First-principles data

Rb3AsTeSeS2 (space group Pnma), (111) surface
functional: r2SCAN meta-GGA
surface energy: 0.2 J/m²

BiMnO3 (space group C2/c)
functional: HSE06 hybrid DFT
calculated band gap: 1.4 eV
experiment: band gap 0.9 eV (monoclinic distorted perovskite, powder, soft X-ray emission and absorption)

chromium thorium nitride (CrTh₂N₃) (space group #71), j: 0.5, double counting: following, bands: r2scan, kelvin: 600
functional: r2SCAN+DMFT at 600 K with J = 0.5 eV
magnetic ions' share of the states at the poorer edge of the gap by DMFT, taken as 0 if there is no gap or a wide band sets it: 0.00 %

nickel uranium oxide (NiUO₄) (space group #109)
functional: r2SCAN+U
largest atomic moment: 1.69 μB
magnetisation: 0.00 T
lead of parallel spins over the best other order: -3 meV per magnetic atom

AuHfO3 (space group Pmmm)
functional: r2SCAN meta-GGA
density: 9.66 g/cm³
cohesive energy: 5.90 eV/atom
states at Fermi level: 0.177 per eV per atom

Ta2ON2 (space group P-4m2)
functional: r2SCAN meta-GGA
net moment: 0.0 μB per atom

AgInO(AsO₄) (space group #12)
functional: r2SCAN+rVV10
energy of formation: -1.2 eV per atom

magnesium beryllium hydride (MgBe₂H₆) (space group #15)
functional: r2SCAN meta-GGA
remark: the crystal is unstable
energy to give off H2: 0.22 eV per molecule

tungsten nickel carbide (W₂NiC₂) (space group #44)
functional: r2SCAN meta-GGA
density: 14.26 g/cm³
energy above competing phases: 84 meV/atom
cohesive energy: 7.22 eV/atom
states at Fermi level: 0.31 per eV per atom

Sr4Lu3F17 (space group R-3)
functional: HSE06 hybrid DFT
volume: 13 Å³ per atom

YAgTeS (space group P3m1)
functional: r2SCAN+rVV10
volume: 27 Å³ per atom

FeScGeSe₅ (space group #2)
functional: r2SCAN+rVV10
density: 5.04 g/cm³
energy above competing phases: 72 meV/atom
cohesive energy: 4.11 eV/atom
states at Fermi level: 0.12 per eV per atom